DFT results

O₈Ta₂Zn₃ in C2/c by DD-r2SCANH with spin-orbit coupling -> computed energy band gap 6.48 eV [experiment: band gap = 4.5 eV (powder, UV-Vis diffuse reflectance)]